Formula; Symmetry; System; Method; Remark; Result; experiment
fcc gold; -; -; r2SCAN; -; density of states within about 0.4 eV of the Fermi energy 0.304 states/eV per atom; -
Ag2In3; P-3m1; -; PET-OMat-S (machine-learned potential); without LO-TO splitting; ω_max(Γ) 145 cm⁻¹; -
Au2In3Sn; R3m; (11-20) surface, 9.3 Å film; PBEsol; -; surface energy 0.65 J/m^2; -
WMoSe3Te; Pmn21; 2D slab, 2 ML; rev-vdW-DF2; doubtful; electron affinity χ 4.56 eV; -
ε-dititanium nitride; -; neutral interstitial hydrogen, calculated in a cell of 24 atoms; TPSS; -; density of states within about 0.4 eV of the Fermi energy 0.486 states/eV per atom; -
CoCl2 (cobalt dichloride); P-3m1; 2D slab, thickness 1 layer; TPSS; -; theoretical band-gap energy 0.99 eV; CoCl2 (R-3m): band gap = 3.9 eV (film, 1 layer, scanning tunnelling spectroscopy at low temperature)
In3Al3As2PBi3; Cm; -; HSE06; doubtful: it includes the strain energy of another functional's geometry; mixing enthalpy with respect to R3m InAlAsBi and R3m InAlPBi -0.063 meV/atom; -
GeSb2S2Te2; -; tin-for-antimony substitution (site 1 of 2) in a sheet, 12.5% Sn substitution; LDA; -; "separation of the outermost nuclei along the surface normal 10.21 Å; mean dopant–neighbour distance over the 3 closest atoms 2.714 Å; per-atom area change ΔA/A0 -1.079 %"; -
(100)-oriented SrCu2Sb2 surface; P4/nmm; 9.0 Å thick film; r2SCAN; doubtful: it includes the strain energy of another functional's geometry; surface energy 0.63 J/m^2; -
NiCuIn; P3m1; -; PBE; -; "density of states within about 0.2 eV of the Fermi energy 0.515 states/eV per atom; mean Fermi velocity ⟨vF⟩ 5.720 10⁵ m/s"; -
ZnCdV2O7; C2; -; PBE; -; "mixing enthalpy with respect to C2/m Zn2V2O7 and C2/m Cd2V2O7 7.046 meV/atom; harmonic mean of the directional hole effective masses 3.142 m0; maximum phonon frequency at Γ (simulation cell) 883.9 cm⁻¹"; -
Fe3Co2Ni; P4/mmm; neutral cobalt antisite on the nickel site, calculated in a cell of 24 atoms; r2SCAN; -; "density of states within about 0.4 eV of the Fermi energy 0.689 states/eV per atom; spin polarisation near the Fermi level -61.43 %; total magnetic moment per cell 53.8 μ_B; maximum atom-resolved spin moment 2.989 μ_B"; -
LaLuTa2O8; C2; neutral native tantalum interstitial, calculated in a cell of 24 atoms; PBE; -; "total magnetic moment per cell 1 μ_B; maximum atom-resolved spin moment 0.501 μ_B"; -
GaAlN2; Pmc21; (010) surface, 16.3 Å film; PBE+D3(BJ); doubtful: it includes the strain energy of another functional's geometry; surface energy 2.09 J/m^2; -
Ga3PSb2; Imm2; (100) surface, 4.2 Å film; PBEsol; -; ionization potential 5.03 eV; -
(11-20)-oriented LaNi2Si surface; R-3m; 6.0 Å thick film; SevenNet-0 (machine-learned potential); -; surface energy 1.03 J/m^2; -